Computed values

At the r2SCAN level, beta-BaCu2S2 shows an energy of formation of -1.1 eV/atom.
According to LDA, Ti2Ga (P63/mmc) (remark: doubtful: it includes the strain energy of another functional's geometry) has an energy of formation of -0.5 eV/atom. In experiments on Ti2Ga (P63/mmc), the formation enthalpy is -117 kJ/mol, or -0.4042 eV/atom (powder, 298 K, direct synthesis calorimetry).
At the PBE level, SnSiO3 (#148) (remark: doubtful: it includes the strain energy of another functional's geometry) shows an energy of formation of -2.1 eV/atom.
At the PBEsol level, Nb2Zr2CN (#99) shows an energy of formation of -0.7 eV/atom.
According to MACE-MPA-0 (machine-learned potential), otavite (cadmium carbonate) has an energy of formation of -1.5 eV/atom. Experimentally, it has a formation enthalpy of -750.6 kJ/mol.
According to PBEsol, NiRh3Al4 (#229) has an energy of formation of -1.0 eV/atom.
According to LDA, Ta3Ru2Al (#123) (remark: doubtful: it includes the strain energy of another functional's geometry) has an energy of formation of -0.2 eV/atom.
At the PBE+rVV10L level, HfVWC2 (#160) (remark: doubtful: it includes the strain energy of another functional's geometry) shows an energy of formation of -0.5 eV/atom.
According to r2SCAN, InSbNAs (#156) has an energy of formation of 0.3 eV/atom.
According to PET-OMAD-S (machine-learned potential), In4P3As (#160) has an energy of formation of -0.2 eV/atom.
According to r2SCAN, Ta2NbN3 (P-62m) has an energy of formation of -1.4 eV/atom.
At the r2SCAN level, Cr3Si (Pm-3n) shows an energy of formation of -0.1 eV/atom. When Cr3Si (Pm-3n) is measured, the formation enthalpy is -140 kJ/mol, or -0.36 eV/atom (298 K).